Simulation summary

Task: estimate the evGW@r2SCAN result for KScIn<sub>2</sub>Br<sub>6</sub> (R3).
Answer: calculated energy gap 5.65 eV

In experiments on CaSnN2 (R-3m), the band gap is 2.3 eV (UV-vis diffuse reflectance).
Q: What does r2SCANh give for calcium tin nitride (CaSnN2) (P4/nmm, tetragonal)?
A: The calculated energy gap is 1.56 eV.

Q: What does r2SCAN give for SnHg<sub>2</sub>STe<sub>2</sub> (P-3m1)?
A: The calculated energy gap is 0.00 eV.

Q: What does PBEsol give for ScPd<sub>2</sub>Ga<sub>7</sub> (I4/mmm)?
A: The calculated energy gap is 0.00 eV.

Q: What does HISS give for W<sub>2</sub>Pt<sub>4</sub>Ni<sub>3</sub> (C2/m) (+1.2% [100] uniaxial strain)?
A: The calculated energy gap is 0.00 eV.

Q: What does HISS give for Co6PtNi (C2/m)?
A: The calculated energy gap is 0.00 eV.

Q: What does HSE06 give for Al<sub>3</sub>GaNPAs<sub>2</sub> (Cm)?
A: The calculated energy gap is 1.33 eV.

Task: estimate the DD-r2SCANH result for CaO<sub>6</sub>Br<sub>2</sub> (C2/c).
Answer: calculated energy gap 7.28 eV

Q: What does HSE06+D3 give for Hf<sub>4</sub>ZrS<sub>6</sub>Se<sub>4</sub> (P3m1)?
A: The calculated energy gap is 1.26 eV.

Task: estimate the PBEsol result for Al<sub>3</sub>B<sub>2</sub>Sb<sub>3</sub>As<sub>2</sub> (R3m).
Answer: calculated energy gap 0.00 eV

Q: What does HSE06 give for Ta<sub>2</sub>Nb<sub>7</sub> (C2/m)?
A: The calculated energy gap is 0.00 eV.

Q: What does HSE12 give for Sr3In2O4Te2 (R-3m) (at 4.5 GPa)?
A: The calculated energy gap is 0.00 eV.